DFT results

When a sheet of Ge4H (F substituted for the outermost H atoms) is calculated with PBE, the work function φ is 7.05 eV.

We ran WC on an As_S center in a sheet of tantalum(IV) sulfide (TaS2) (in-plane biaxial strain ε = +1%, substitution fraction 1/24) and found that its work function φ is 6.07 eV.

When the (110) surface of rock-salt ZrN (Fm-3m) (16.3 Å film) is calculated with PBE, the work function φ is 2.82 eV. Experiment gives ZrN (Fm-3m) a work function of 3.9 eV.

We ran PBE on the (001) surface of Ta3Ge4Si2 (C222) (20.0 Å film) and found that its work function φ is 4.17 eV.

We ran r2SCAN on a (010) film of PtNiGeSi (~12 Å thick) and found that its work function φ is 4.71 eV.

We ran r2SCAN on a sheet of 1T-titanium(IV) telluride (#164) (number of layers: 3) and found that its work function φ is 4.97 eV. As measured, TiTe2 (1T-CdI2 type, P-3m1) has a work function of 5.5 eV ((001) face, very-low-energy electron diffraction).

When the (010) B27 titanium monosilicide surface (slab thickness = 7.2 Å) is calculated with PBEsol, the work function φ is 4.01 eV.

We ran PBEsol on the (100) Ta2Mo2CN surface (#119) (slab thickness = 6.5 Å) and found that its work function φ is 4.17 eV.

We ran rev-vdW-DF2 on a (11-20) slab of molybdenum monophosphide (MoP) (#187) (slab thickness = 4.9 Å) and found that its work function φ is 5.03 eV.

When the (100) surface of NaFeAs (P4/nmm) (3.9 Å film) is calculated with LDA (remark: doubtful), the work function φ is 3.50 eV. Experiment gives NaFeAs (P4/nmm) a work function of 2.45 eV (on the (001) face, by laser photoemission, on a cleaved crystal).

We ran PBE on the (010) TiMoGe2 surface (#187) (slab thickness = 4.5 Å) and found that its work function φ is 3.78 eV.

When the (100) surface of MgSn (Pmmn) (7.1 Å film) is calculated with LDA, the work function φ is 4.64 eV.

We ran PW91 on the (010) NbIrSi surface (#62) (slab thickness = 7.6 Å) and found that its work function φ is 4.73 eV.

When the (010) surface of FeNiB2 (Pmn21) (5.2 Å film) is calculated with r2SCAN, the work function φ is 4.48 eV.

We ran vdW-DF on a V_W^{0} center in a sheet of TaWSe4 (supercell size: 36 atoms) and found that its work function φ is 5.46 eV.

We ran PBEsol on the (111) surface of Mo (Im-3m) (7.2 Å film) and found that its work function φ is 4.19 eV. As measured, the (111) surface of Mo (Im-3m) has a work function of 4.3 eV (single crystal, (111) face, thermionic emission).

We ran PBEsol on a sheet of NbWS4 (Cm) (2 layers) and found that its work function φ is 6.03 eV.

We ran PBEsol on the (110) fcc iridium surface (#225) (slab thickness = 8.1 Å) and found that its work function φ is 5.08 eV. Experiment gives the (110) surface of Ir (Fm-3m) a work function of 5.42 eV (single crystal, (110) face, recommended value from a review of measurements).

We ran optB86b-vdW on a sheet of TaSn3Se8 (#12) (number of layers: 2) and found that its work function φ is 5.65 eV.

We ran PBEsol on the (11-20) surface of delafossite PdCoO2 (R-3m) (7.0 Å film) and found that its work function φ is 4.67 eV. When PdCoO2 (R-3m) is measured, the work function is 7.8 eV (single crystal, (0001) face, scanning tunnelling microscopy).

We ran PBEsol on the (110) WMoN surface (#109) (slab thickness = 7.5 Å) and found that its work function φ is 4.35 eV.

We ran PW91 on the (110) Heusler FeCo2In surface (slab thickness = 6.2 Å) and found that its work function φ is 4.38 eV.

We ran PBEsol on the (11-20) surface of delta-WN (P-6m2) (8.6 Å film) and found that its work function φ is 4.61 eV. As measured, WN (phase not stated) has a work function of 5 eV (capacitor top electrode material).

We ran PBE+D3(BJ) on the (010) surface of CaSb2 (P21/m) (10.7 Å film) and found that its work function φ is 3.99 eV.